DFT results

## B2 TaW
r2SCAN meta-GGA results
net magnetic moment: 0.0 μB per atom

## NbSbO4 (space group Pna21)
r2SCAN meta-GGA results
density: 5.66 g/cm³
energy above competing phases: -32 meV/atom
cohesive energy: 5.69 eV/atom
experiment: density = 5.68 g/cm³ (stibiocolumbite, calculated from unit cell, X-ray)

## rhombohedral NaClO3 (space group R3m)
r2SCAN meta-GGA results
remark: without LO-TO splitting
highest zone-center phonon frequency: 944 cm⁻¹
experiment: NaClO3 (P213): highest zone-centre phonon = 984 cm⁻¹ (Raman)

## tetragonal ScTiNbO6 (space group P4_2nm)
HSE06 hybrid DFT results
calculated band gap: 3.6 eV

## tetragonal Na2MgP (space group P4/nmm)
r2SCAN+rVV10 results
formation energy: -0.5 eV per atom

## hexagonal RePtB (space group P-6m2)
r2SCAN meta-GGA results
net magnetic moment: 0.0 μB per atom

## tetragonal SrMgGa3 (space group I-4m2)
r2SCAN meta-GGA results
width of the hyperbolic range of photon energy: 0.00 eV
chroma C*: 1
lightness L*: 81
redness a*: -1
yellowness b*: 0.00
least plasma energy over polarisations: 3.51 eV

## cubic Ba2MgUO6 (space group Fm-3m)
r2SCAN meta-GGA results
net magnetic moment: 0.0 μB per atom

## tetragonal HgHfF6 (space group I4/m)
r2SCAN meta-GGA results
volume: 19 Å³ per atom

## rhombohedral MoB4 (space group R-3m)
r2SCAN meta-GGA results
formation energy: -0.2 eV per atom

## ThO(CO3) (space group Amm2)
HSE06, of the electrons alone, at long wavelengths results
birefringence: 0.119
refractive index: 1.914

## Tb2Pd2In (space group Immm)
r2SCAN meta-GGA results
volume: 22 Å³ per atom

## orthorhombic PbP2O7 (space group P2_12_12_1), compare: mixture
RPBE against the same mixture results
energy in RPBE above the mixture of its competing phases: 123 meV per atom

## Cs3InP2 (space group Ibam)
r2SCAN+rVV10 results
formation energy: -0.5 eV per atom

## tetragonal Cs2ZrSeCl4 (space group P4/mmm)
r2SCAN meta-GGA results
volume: 37 Å³ per atom

## tetragonal LiCu2Si2 (space group I4/mmm)
DFT (PBEsol) results
density: 4.39 g/cm³
states at Fermi level: 0.34 per eV per atom